Computed values

ZnBe3Se4 (P-43m); Boltzmann equation in r²SCAN; share of the lattice thermal conductivity that is tunnelling between modes at 300 K by the Boltzmann equation in r2SCAN 0.64 %; ratio of the best direction's lattice thermal conductivity to the worst's at 300 K by the Boltzmann equation in r2SCAN 1.00; lattice thermal conductivity in its worst direction at 300 K by the Boltzmann equation in r2SCAN 28.81 W/(m K); mean width of the phonons, as a share of their frequency, at 300 K by the Boltzmann equation in r2SCAN 0.50 %; mean lattice thermal conductivity in r2SCAN at 300 K 28.81 W/(m K)
MgCdGe2P4 (I-4); Boltzmann equation in r²SCAN+rVV10; share of the lattice thermal conductivity that is tunnelling between modes at 300 K by the Boltzmann equation in r2SCAN 0.54 %; ratio of the lattice thermal conductivity in r2SCAN with dispersion forces at 300 K in the best direction to that in the worst 1.09; lattice thermal conductivity in r2SCAN with dispersion forces at 300 K in the worst direction 12.7 W/(m K); mean width of the phonons, as a share of their frequency, in r2SCAN with dispersion forces at 300 K 0.7 %; mean lattice thermal conductivity at 300 K by the Boltzmann equation in r2SCAN 13.47 W/(m K)
chalcopyrite CuGaS2 (I-42d); Boltzmann equation in r²SCAN; share of the lattice thermal conductivity that is tunnelling between modes at 300 K by the Boltzmann equation in r2SCAN 1.52 %; ratio of the best direction's lattice thermal conductivity to the worst's at 300 K by the Boltzmann equation in r2SCAN 1.14; lattice thermal conductivity in its worst direction at 300 K by the Boltzmann equation in r2SCAN 10.58 W/(m K); mean width of the phonons, as a share of their frequency, at 300 K by the Boltzmann equation in r2SCAN 2.77 %; mean lattice thermal conductivity in r2SCAN at 300 K 11.1 W/(m K) [observed: thermal conductivity = 9.3 W/(m K) (295 K)]
Mn5O8 (C2/m); Boltzmann equation in r²SCAN+rVV10; share of the lattice thermal conductivity that is tunnelling between modes at 300 K by the Boltzmann equation in r2SCAN 3.00 %; mean width of the phonons, as a share of their frequency, at 300 K by the Boltzmann equation in r2SCAN 1.10 %
Y2ScN3 (P-3m1); Boltzmann equation in r²SCAN+rVV10; share of the lattice thermal conductivity that is tunnelling between modes at 300 K by the Boltzmann equation in r2SCAN 3.00 %; ratio of the best direction's lattice thermal conductivity to the worst's at 300 K by the Boltzmann equation in r2SCAN 1.07; lattice thermal conductivity in its worst direction at 300 K by the Boltzmann equation in r2SCAN 12.79 W/(m K); mean width of the phonons, as a share of their frequency, at 300 K by the Boltzmann equation in r2SCAN 1.90 %; mean lattice thermal conductivity at 300 K by the Boltzmann equation in r2SCAN 13.35 W/(m K)
AgZn2GaTe4 (Cm); Boltzmann equation in r²SCAN+rVV10; share of the lattice thermal conductivity that is tunnelling between modes at 300 K by the Boltzmann equation in r2SCAN 3.00 %; ratio of the best direction's lattice thermal conductivity to the worst's at 300 K by the Boltzmann equation in r2SCAN 1.55; lattice thermal conductivity in its worst direction at 300 K by the Boltzmann equation in r2SCAN 1.94 W/(m K); mean width of the phonons, as a share of their frequency, at 300 K by the Boltzmann equation in r2SCAN 2.40 %; mean lattice thermal conductivity at 300 K by the Boltzmann equation in r2SCAN 2.35 W/(m K); mean lattice thermal conductivity in r2SCAN with dispersion forces at 300 K in grains of 20 nm 1.099 W/(m K)
skutterudite Rh2Ge3Se3; Boltzmann equation in r²SCAN; share of the lattice thermal conductivity that is tunnelling between modes at 300 K by the Boltzmann equation in r2SCAN 3.00 %; ratio of the best direction's lattice thermal conductivity to the worst's at 300 K by the Boltzmann equation in r2SCAN 1.01; lattice thermal conductivity in its worst direction at 300 K by the Boltzmann equation in r2SCAN 9.51 W/(m K); mean width of the phonons, as a share of their frequency, at 300 K by the Boltzmann equation in r2SCAN 0.30 %; mean lattice thermal conductivity at 300 K by the Boltzmann equation in r2SCAN 9.54 W/(m K)
K2ZnSe2 (Ibam); Boltzmann equation in r²SCAN+rVV10; share of the lattice thermal conductivity that is tunnelling between modes at 300 K by the Boltzmann equation in r2SCAN 9.56 %; ratio of the best direction's lattice thermal conductivity to the worst's at 300 K by the Boltzmann equation in r2SCAN 1.94; lattice thermal conductivity in its worst direction at 300 K by the Boltzmann equation in r2SCAN 1.00 W/(m K); mean width of the phonons, as a share of their frequency, at 300 K by the Boltzmann equation in r2SCAN 2.91 %; mean lattice thermal conductivity at 300 K by the Boltzmann equation in r2SCAN 1.40 W/(m K)
CaMgGeO4 (Pnma); Boltzmann equation in r²SCAN+rVV10; share of the lattice thermal conductivity that is tunnelling between modes at 300 K by the Boltzmann equation in r2SCAN 4.96 %; ratio of the best direction's lattice thermal conductivity to the worst's at 300 K by the Boltzmann equation in r2SCAN 1.54; lattice thermal conductivity in its worst direction at 300 K by the Boltzmann equation in r2SCAN 5.66 W/(m K); mean width of the phonons, as a share of their frequency, at 300 K by the Boltzmann equation in r2SCAN 1.51 %; mean lattice thermal conductivity at 300 K by the Boltzmann equation in r2SCAN 7.49 W/(m K)
Na2AuSb (Cmcm); Boltzmann equation in r²SCAN; share of the lattice thermal conductivity that is tunnelling between modes at 300 K by the Boltzmann equation in r2SCAN 16.43 %; ratio of the lattice thermal conductivity in r2SCAN at 300 K in the best direction to that in the worst 1.45; lattice thermal conductivity in r2SCAN at 300 K in the worst direction 0.62 W/(m K); mean width of the phonons, as a share of their frequency, in r2SCAN at 300 K 7.3 %; mean lattice thermal conductivity at 300 K by the Boltzmann equation in r2SCAN 0.76 W/(m K)
Cd5OSe4 (I-4m2); Boltzmann equation in r²SCAN; share of the lattice thermal conductivity that is tunnelling between modes at 300 K by the Boltzmann equation in r2SCAN 4.55 %; ratio of the lattice thermal conductivity in r2SCAN at 300 K in the best direction to that in the worst 1.62; lattice thermal conductivity in r2SCAN at 300 K in the worst direction 1.93 W/(m K); mean width of the phonons, as a share of their frequency, in r2SCAN at 300 K 2.9 %; mean lattice thermal conductivity at 300 K by the Boltzmann equation in r2SCAN 2.72 W/(m K)
Y2AuSe (Cmcm); Boltzmann equation in r²SCAN; share of the lattice thermal conductivity that is tunnelling between modes at 300 K by the Boltzmann equation in r2SCAN 3.00 %; mean width of the phonons, as a share of their frequency, at 300 K by the Boltzmann equation in r2SCAN 1.00 %
Gd4Te7 (P-4m2); Boltzmann equation in r²SCAN+rVV10; share of the lattice thermal conductivity that is tunnelling between modes at 300 K by the Boltzmann equation in r2SCAN 7.00 %; mean width of the phonons, as a share of their frequency, at 300 K by the Boltzmann equation in r2SCAN 1.10 %
Cu2InAlSeS3 (P1); Boltzmann equation in r²SCAN; share of the lattice thermal conductivity that is tunnelling between modes at 300 K by the Boltzmann equation in r2SCAN 2.00 %; ratio of the lattice thermal conductivity in r2SCAN at 300 K in the best direction to that in the worst 1.11; lattice thermal conductivity in r2SCAN at 300 K in the worst direction 5.38 W/(m K); mean width of the phonons, as a share of their frequency, in r2SCAN at 300 K 3.4 %; mean lattice thermal conductivity at 300 K by the Boltzmann equation in r2SCAN 5.64 W/(m K)
Sc2(CN2)3 (R-3c); Boltzmann equation in r²SCAN; share of the lattice thermal conductivity that is tunnelling between modes at 300 K by the Boltzmann equation in r2SCAN 9.97 %; ratio of the best direction's lattice thermal conductivity to the worst's at 300 K by the Boltzmann equation in r2SCAN 1.56; lattice thermal conductivity in its worst direction at 300 K by the Boltzmann equation in r2SCAN 4.11 W/(m K); mean width of the phonons, as a share of their frequency, at 300 K by the Boltzmann equation in r2SCAN 2.20 %; mean lattice thermal conductivity in r2SCAN at 300 K 4.89 W/(m K)
β-NaFeO2-type ZnGeN2; Boltzmann equation in r²SCAN; share of the lattice thermal conductivity that is tunnelling between modes at 300 K by the Boltzmann equation in r2SCAN 0.00 %; ratio of the best direction's lattice thermal conductivity to the worst's at 300 K by the Boltzmann equation in r2SCAN 1.07; lattice thermal conductivity in its worst direction at 300 K by the Boltzmann equation in r2SCAN 61.88 W/(m K); mean width of the phonons, as a share of their frequency, at 300 K by the Boltzmann equation in r2SCAN 0.70 %; mean lattice thermal conductivity at 300 K by the Boltzmann equation in r2SCAN 63.95 W/(m K)